Task: estimate the OFR2 result for Hf2Ge (I4/mcm) (+1% uniaxial strain along [110]).
Answer: mean atomic volume 18.9 Å^3/atom

Q: What does MACE-MPA-0 (machine-learned potential) give for NaCeSe2 (R-3m)?
A: The mean atomic volume is 28.2 Å^3/atom.

Q: What does GGA-PBEsol give for α-iron disilicide (uniaxially strained by +2% along [001])?
A: The mean atomic volume is 12.5 Å^3/atom.
As measured, unstrained FeSi2 (P4/mmm) has a volume of 12.88 Å³/atom (diffraction).

Q: What does r²SCAN give for BaCaNi (P2_1/m)?
A: The mean atomic volume is 35.5 Å^3/atom.

Q: What does SevenNet-0 (machine-learned potential) give for Mg5S4Te (I-4m2) ((001) plane strained biaxially by +2.25%)?
A: The mean atomic volume is 25.4 Å^3/atom.

Task: estimate the PET-OMAD-S+D3(BJ) (machine-learned potential) result for CsKAuP (P2_1/m) (pressure: 2 GPa).
Answer: mean atomic volume 26.2 Å^3/atom

Q: What does HSE06 give for LaNi2P2 (I4/mmm) (pressure: 7.5 GPa)?
A: The mean atomic volume is 14.4 Å^3/atom.
Experimentally, LaNi2P2 (I4/mmm) at ambient pressure has a volume of 15.47 Å³/atom (diffraction).

Task: estimate the rVV10 result for Sc3BiSeTe5 (Cm).
Answer: mean atomic volume 31.0 Å^3/atom

Task: estimate the MACE-MPA-0 (machine-learned potential) result for YZn2Ga2 (Fmmm).
Answer: mean atomic volume 18.5 Å^3/atom

Task: estimate the HSE03 result for CaAuMnSi2 (I-4m2).
Answer: mean atomic volume 18.7 Å^3/atom

Q: What does LDA give for BaMgGe (P4/nmm)?
A: The mean atomic volume is 26.9 Å^3/atom.
In experiments on it, the volume is 28.42 Å³/atom (diffraction).

Task: estimate the HSE06 result for Cr3Si-type Nb3Pt.
Answer: mean atomic volume 17.0 Å^3/atom
In the lab, it shows a volume of 17.13 Å³/atom (diffraction).

Task: estimate the rVV10 result for GaAlS2Se (Cm).
Answer: mean atomic volume 23.3 Å^3/atom

Task: estimate the r2SCAN+SOC result for B1 tantalum(IV) carbide.
Answer: mean atomic volume 11.1 Å^3/atom
Measurements on it find a volume of 11.04 Å³/atom (diffraction).

Q: What does optB88-vdW give for CaPdAlSi2 (I-4m2) ((100) plane strained biaxially by +1.2%)?
A: The mean atomic volume is 18.1 Å^3/atom.

Task: estimate the r²SCAN result for scheelite lutetium orthoniobate ((001) plane strained biaxially by +1%).
Answer: mean atomic volume 12.0 Å^3/atom

Task: estimate the r²SCAN result for Ti6HfNb2In3 (Cmmm) ((001) plane strained biaxially by +1.2%).
Answer: mean atomic volume 18.9 Å^3/atom

Q: What does r²SCAN give for ZrV2Nb3 (Imm2)?
A: The mean atomic volume is 17.4 Å^3/atom.

Q: What does r2SCAN+D4 give for SrH2SeS (P3m1)?
A: The mean atomic volume is 23.2 Å^3/atom.

Q: What does r²SCAN give for potassium chlorostannate (K2SnCl6) (P-3m1)?
A: The mean atomic volume is 28.3 Å^3/atom.
In experiments on K2SnCl6 (P4/mnc), the volume is 27.61 Å³/atom (diffraction).

Q: What does MS2 give for C15 ZrCo2 (uniaxially strained by +0.8% along [001])?
A: The mean atomic volume is 13.2 Å^3/atom.
When unstrained ZrCo2 (Fd-3m) is measured, the volume is 13.89 Å³/atom (diffraction).

Task: estimate the GGA-PBEsol result for NbPb2CGe2 (I-4m2).
Answer: mean atomic volume 22.3 Å^3/atom

Task: estimate the optB88-vdW result for BaSr2Ca3 (P4/mmm).
Answer: mean atomic volume 45.3 Å^3/atom

Task: estimate the PET-MAD-S 1.6 (machine-learned potential) result for RbSnInF6 (P1) (remark: doubtful).
Answer: mean atomic volume 17.2 Å^3/atom